Simulation summary

## tetragonal Ca3Hf3Al2C2 (P-4m2), +1% strain applied along the [110] axis
GGA-PBE results
calculated energy band gap: 0.00 eV

## Ni6Al7In2 (R3), +2.4% uniaxial strain along [1-100], other dimensions held
PET-OMAD-S (machine-learned potential) results
E_strained − E_unstrained: 5.376 meV/atom
σ (uniaxial, tension positive): 4.906 GPa

## rhombohedral GaP (R-3m), +1.2% equibiaxial strain in (0001)
GGA-PBEsol results
remark: without LO-TO splitting
top zone-centre optical mode: 454 cm^-1
measured: unstrained GaP (F-43m): highest zone-centre phonon = 364.8 cm⁻¹ (far-infrared ellipsometry)

## trigonal PbGe7 (P3m1)
SevenNet-0 (machine-learned potential) results
bulk elastic modulus: 39 GPa

## tetragonal GdOBr (P4/nmm), -1% equibiaxial strain in (001)
PBE+D3(BJ) results
lowest optical-branch frequency at the BZ center (negative for an imaginary mode): 80.75 cm^-1

## fluorite-type BaCl2, +0.5% strain applied along the [001] axis
GGA-PBEsol results
E_strained − E_unstrained: 0.057 meV/atom
σ (uniaxial, tension positive): 0.223 GPa

## Ca3BPO3 (P63/mmc)
SevenNet-0 (machine-learned potential) results
c44: 31.13 GPa
Voigt-Reuss-Hill Poisson ratio ν_VRH: 0.243
longitudinal sound velocity vl (polycrystalline): 6.373 km s⁻¹
aggregate shear-wave velocity VS: 3.711 km s⁻¹
Debye temperature ΘD from the average sound velocity: 479.1 K

## CsCl-type LiAu (Pm-3m), +4.5% [001]/[110] shear strain
GGA-PBEsol results
mean NN distance: 2.617 Å
distance from lithium to the closest atom in its first coordination shell: 2.617 Å
maximum distance from Li to its first-shell neighbors: 2.730 Å

## Al4P3As (Amm2), -2.4% biaxial strain in the (001) plane
GFN1-xTB (tight binding) results
remark: without LO-TO splitting
top zone-centre optical mode: 400 cm^-1

## hexagonal TiReS4 (P-6m2)
r2SCAN+rVV10 results
density of states within about 0.2 eV of the Fermi energy: 0.671 states/eV per atom

## cubic NbN (Fm-3m), keeping the ZrN lattice
PW91 results
calculated energy band gap: 0.00 eV
measured: unstrained NbN (δ, cubic, Fm-3m): band gap = 0 eV (a metal, no gap)

## monoclinic Pb4GeSn3 (Cm)
MACE-MPA-0 (machine-learned potential) results
cell volume per atom: 37.4 Å³ per atom

## tetragonal CoO (P42/mmc), keeping the PdO lattice
HSE06 results
magnetic moment per atom: 1.50 Bohr magnetons per atom

## HfTiGe2 (P21/m)
SevenNet-l3i5 (machine-learned potential) results
lowest optical-branch frequency at the BZ center (negative for an imaginary mode): 90.66 cm^-1

## tetragonal BaSrZr2O6 (P4/mmm), -0.8% strain applied along the [100] axis
GGA-PBEsol results
E_strained − E_unstrained: 0.921 meV/atom
σ (uniaxial, tension positive): -2.498 GPa

## rhombohedral PbSiF6 (R-3), +0.5% equibiaxial strain in (10-10)
GGA-PBEsol results
calculated Eg^dir: 5.673 eV

## Na4BaN2 (I41/amd), at 2 GPa
GGA-PBE results
a: 4.500 Å
lattice constant c: 29.27 Å
mass density: 2.884 g/cm³
mean NN distance: 2.418 Å
distance from sodium to the closest atom in its first coordination shell: 2.251 Å
maximum distance from Na to its first-shell neighbors: 2.600 Å

## triclinic CuMnO2 (P-1), +4.5% equibiaxial strain in (001)
optB88-vdW results
largest on-site spin moment: 3.575 Bohr magnetons
measured: unstrained CuMnO2 (triclinic, magnetically ordered, P-1): ordered moment = 3.05 μB (powder, for Mn, earlier neutron diffraction)

## Ru, -0.75% equibiaxial strain in (10-10)
EAM (force field) results
cell volume per atom: 13.5 Å³ per atom
measured: unstrained Ru (P63/mmc): volume = 13.57 Å³/atom (diffraction)

## trigonal Ge3Si (P3m1), -0.5% strain applied along the [0001] axis
Tersoff (force field) results
cell volume per atom: 21.9 Å³ per atom

## glaserite-type K3NaSe2O8 (P-3m1), +3% uniaxial strain along [1-100]
GGA-PBEsol results
E_strained − E_unstrained: 1.928 meV/atom
σ (uniaxial, tension positive): 1.263 GPa

## orthorhombic ScNbC2 (Pmma), keeping the ScNbB2 lattice
GGA-PBEsol results
calculated energy band gap: 0.00 eV

## hexagonal CsMnI3 (P63/mmc), +3% equibiaxial strain in (0001)
r²SCAN results
magnetic moment per atom: 0.00 Bohr magnetons per atom

## orthorhombic YMn2GeC (Cmcm), spin polarisation off
GGA-PBEsol results
calculated energy band gap: 0.00 eV

## Hf2N2ClBr, two-dimensional crystal
GGA-PBE results
mean 2D Young's modulus: 127.3 N/m

## cubic Ba2AgSb (Fm-3m), +3.38% [110]/[001] shear strain
PET-OMat-S (machine-learned potential) results
remark: without LO-TO splitting
top zone-centre optical mode: 93 cm^-1

## monoclinic TiVW2 (P2/m)
GGA-PBE results
bulk elastic modulus: 216 GPa

## Hg6ZnSeTe6 (R3m)
Stillinger-Weber (force field) results
c44: 14.35 GPa

## CuPt-type InGaAs2, +4.5% equibiaxial strain in (0001)
r2SCAN+D3(BJ) results
E_strained − E_unstrained: 40.41 meV/atom
average of the two in-plane principal stresses (tension taken as positive): 5.327 GPa

## rhombohedral PbSnNCl (R3m)
GGA-PBEsol results
density of states within about 0.2 eV of the Fermi energy: 0.205 states/eV per atom

## rhombohedral NiO (R-3m)
GGA-PBEsol results
remark: doubtful
hole conductivity effective mass (directional harmonic mean): 0.860 m_e
measured: NiO (rocksalt, Fm-3m): hole mass = 6 m_e

## trigonal SnSi3C2Ge2 (P3m1)
GFN1-xTB (tight binding) results
cell volume per atom: 15.9 Å³ per atom